First-principles data

crystal & symmetry & case & theory & remark & result & lab value \\
\hline
Ba3SSe2 & Immm & - & GGA-PBEsol & - & volume per atom 34 Å^3/atom & - \\
Cu7Ag & Fm-3m & - & GGA-PBEsol & - & Poisson's ratio ν_H in the Hill approximation 0.333; longitudinal wave speed c_L in a polycrystal 5.010 km s⁻¹; v_t (polycrystal) 2.506 km s⁻¹; θ_D^el 365.0 K & - \\
BaBiPO6 & P312 & - & GGA-PBEsol & doubtful & hole conductivity effective mass (directional harmonic mean) 4.595 m0 & - \\
BiSbSe2Te & P21/m & at 1 GPa & rVV10 & - & volume per atom 30 Å^3/atom & - \\
β-V2O5 & - & +2.4% uniaxial strain along [100] & HSEsol & - & calculated band gap E_g 2.9 eV & unstrained V2O5 (Pmmn): band gap = 2.35 eV \\
bcc Na & - & -0.75% biaxial strain in the (111) plane & GGA-PBEsol & - & resistivity ρ at 300 K 4 μΩ-cm & unstrained Na (Im-3m): resistivity = 4.2 μΩ cm (DC) \\
InTi & P4/mmm & on the lattice of MnIn & MACE-MPA-0 (machine-learned potential) & without LO-TO splitting & highest Γ-point phonon frequency 273 1/cm & - \\
Cu4CsP3 & R-3m & - & LDA & - & density of electronic states g(E) within roughly 0.2 eV on either side of the Fermi level 0.463 states/eV per atom & - \\
AgScSe2 & P-3m1 & - & HSE06 & doubtful: it includes the strain energy of another functional's geometry & formation energy -1.3 eV per atom & - \\
ZnSiN2 & R-3m & - & LDA & doubtful: it includes the strain energy of another functional's geometry & formation energy -0.7 eV per atom & - \\
ilmenite-type ZnSnO3 & R-3 & - & WC & - & formation energy -1.6 eV per atom & - \\
hexagonal RuHfP & - & - & r²SCAN & - & crystallographic density D_x 11.55 g cm⁻³; mean nearest-neighbour distance 2.526 Å; lattice parameter along the a axis 6.394 Å; cell parameter along the c axis 3.783 Å; average Hf-site bond length (15 nearest neighbors) 2.965 Å & a = 6.414, c = 3.753 Å (ordered Fe2P type) \\
GaBaSi & Pmmm & - & HSE12+SOC & - & calculated band gap E_g 0.0 eV & - \\
PtIrSi & P4/nmm & - & r²SCAN & - & formation energy -0.5 eV per atom & - \\
Al2TaTi & Cmmm & - & r²SCAN & - & v_t (polycrystal) 3.310 km s⁻¹; θ_D^el 432.7 K & - \\
Na2LiInBr2Cl4 & P1 & -1.6% uniaxial strain along [100] & r²SCAN & - & wavenumber of the lowest-lying optical phonon at the Brillouin zone centre (negative if imaginary) 50.50 1/cm; ε_∞ (isotropic average) 2.737; isotropically averaged refractive index n(λ → ∞) 1.654 & - \\
PbAt2 & P63mc & -1.2% uniaxial strain along [11-20] & rVV10 & - & volume per atom 45 Å^3/atom & - \\
GaAlAsBi & P3m1 & on the lattice of GaAlAsSb & HSE06 & - & calculated minimum vertical band gap 0.279 eV & - \\
Ag2BeGeTe3Se & P1 & - & LDA & - & calculated band gap E_g 0.2 eV & - \\
Cu3AsS4 & P-43m & - & SOGGA & - & density of electronic states g(E) within roughly 0.2 eV on either side of the Fermi level 0.282 states/eV per atom & - \\
Au2BaP4 & Fddd & +2% biaxial strain in the (010) plane & r²SCAN & - & E(ε) − E(0) 3.021 meV per atom; direction-averaged in-plane stress σ_ip (positive for tension) 1.028 GPa & - \\
AgGeNO & Pmmn & - & WC & - & calculated band gap E_g 0.0 eV & - \\
NbWS2Se2 & R3m & - & r²SCAN & - & density of electronic states g(E) within roughly 0.2 eV on either side of the Fermi level 0.462 states/eV per atom & - \\
VZn4PN6 & Cm & - & mBJ & - & hole conductivity effective mass (directional harmonic mean) 1.160 m0 & - \\
CrSbF6 & R-3 & +1.5% shear strain between [1-100] and [0001] & r²SCAN & doubtful: it relaxed to a cell whose proportions differ from the given one's by over 8% & maximum atom-resolved spin moment 2.559 μB; E(ε) − E(0) 0.405 meV per atom; shear stress 0.597 GPa & - \\
RbKAu2C4 & P-4m2 & - & G0W0+BSE & - & electron–hole binding energy of the lowest direct excitonic state 0.727 eV; lowest dipole-allowed exciton energy 3.049 eV; BSE refractive index at 589 nm 2.243 & - \\
LaCaNaF6 & P3 & - & HSE06 & - & volume per atom 13 Å^3/atom & - \\
fcc ErH2 & - & +2% biaxial strain in the (110) plane & GGA-PBEsol & - & volume per atom 12 Å^3/atom & unstrained ErH2 (Fm-3m): volume = 11.20 Å³/atom (diffraction) \\
Zn5Cd2MgSe8 & P3m1 & - & r²SCAN & - & formation energy -0.9 eV per atom & - \\
Sn2Ge2SSe3 & R3m & +1.5% uniaxial strain along [11-20] & r²SCAN & - & wavenumber of the lowest-lying optical phonon at the Brillouin zone centre (negative if imaginary) 37.06 1/cm & - \\
Sc8Se7S5 & C2 & - & GGA-PBEsol & - & mean S–neighbor distance (4 nearest neighbors) 2.573 Å; mean Se–neighbor distance (4 nearest neighbors) 2.668 Å & - \\
Zn2Cd2Mg2Te5S & C2 & - & r2SCAN+D4 & - & hole conductivity effective mass (directional harmonic mean) 0.342 m0 & - \\